[r2SCAN+rVV10] PdSiSe (Pca21): total magnetic moment per atom = 0.00 μB/atom
[G0W0@r2SCAN] orthorhombic LaScO3 (Pnma): computed Eg^QP (G₀W₀) = 6.97 eV; vs experiment: band gap 6.0 eV (onset of optical conductivity)
[DFT-r2SCAN] CaScGe (I4/mmm, No. 139): total magnetic moment per atom = 0.00 μB/atom
[DFT-r2SCAN] Ba4WO7 (0 0 1) surface (P21, No. 4) (remark: on (001), next to Ba and O): H2 dissociation barrier relative to the adsorbed molecule at the r2SCAN level = 0.09 eV, transition-state (TS) energy for H2 splitting at the r2SCAN level = -0.08 eV, r2SCAN dissociative adsorption energy of H2 (adjacent fragments) = -0.59 eV
[DFT-r2SCAN] ScGe2 (Cmcm): cell volume per atom = 18.4 Å³/atom
[DFT-HSE06] Na7Ga9S16 (P1): computed Eg = 3.03 eV
[r2SCAN+D4] LiSiO(OH)3 (Pc, No. 7): bulk modulus B = 53 GPa
[RPBE] RhSiTe (1 0 0) surface (P21/c, No. 14): DFT-RPBE adsorption energy E_ads of H = 0.30 eV
[r2SCAN+rVV10] Sm3AlO6 (Cmc21, No. 36): shear modulus μ = 65 GPa, Young's modulus = 171 GPa
[the RPA on the rivals' mixture (on r2SCAN's orbitals)] ordered Mg0.5Zn0.5O (I41/amd, No. 141): RPA energy relative to competing phases = 54 meV atom⁻¹
[DFT-r2SCAN] MnPd2Cd (P2/m, No. 10): formation energy per atom = -0.48 eV/atom
[DFT-r2SCAN] NbVN3 (Cmcm), (011) surface: surface energy per unit area = 1.39 J m⁻²
[DFT-r2SCAN] MgRe2N4 (P63/mmc, No. 194): total magnetic moment per atom = 0.00 μB/atom
[a hydrogen-like model (on r2SCAN+rVV10's band mass)] MgZnSn2As4 (I-4, No. 82), selenium atom occupying an arsenic lattice site (SeAs) (remark: a hydrogen-like estimate): deepest defect transition level, from the nearer of the VBM and CBM = 0.01 eV, dopant donor ionization energy EC − ED = 0.01 eV
[DFT-r2SCAN] Mg15Pt16 (P4/mmm), no spin: cell volume per atom = 15.7 Å³/atom
[r2SCAN+rVV10] Bi2S3 (R-3m, No. 166), neutral bismuth vacancy (VBi): net moment change per monovacancy (ΔM_vac) = 1 μB
[DFT-HSE06] Pr8CoV3O16(AsO4)4 (I-42m, No. 121) (remark: 4f levels left out): computed band gap with SOC = 2.78 eV
[DFT-r2SCAN] Ti4Au6N3 (P4/mmm, No. 123): crystal density = 12.49 g/cm3, signed distance to the hull of all other phases (positive above) = 134 meV atom⁻¹, atomisation energy per atom = 5.01 eV/atom, total density of states (TDOS) at EF = 0.34 per eV per atom
[DFT-r2SCAN] Ti2AuN MAX phase: formation energy per atom = -1.22 eV/atom
[r2SCAN+rVV10] La24MnPdCu22Bi32 (I-4) (remark: with spin-orbit coupling): signed distance to the hull of all other phases (positive above) = 44 meV atom⁻¹
[RPBE] corundum-type V2O3 (01-12) surface: DFT-RPBE adsorption energy E_ads of H = 0.37 eV, ΔE_OH* (RPBE) = -0.40 eV, ΔE(*H) − ΔE(*OH) (GGA-RPBE) = 0.77 eV
[DFT-r2SCAN] Zr3C2Bi2 (R-3m, No. 166): crystal density = 8.38 g/cm3, signed distance to the hull of all other phases (positive above) = -34 meV atom⁻¹, atomisation energy per atom = 6.05 eV/atom, total density of states (TDOS) at EF = 0.22 per eV per atom
[GW (G0W0@r2SCAN)] CdSiAs2 (Pna21, No. 33), start: r²SCAN: computed Eg = 1.63 eV; vs experiment: CdSiAs2 (chalcopyrite, I-42d): band gap 1.52 eV (300 K, direct, undoped)
[DFT-r2SCAN] LaNi2SbP (P4/nmm, No. 129): formation energy per atom = -0.91 eV/atom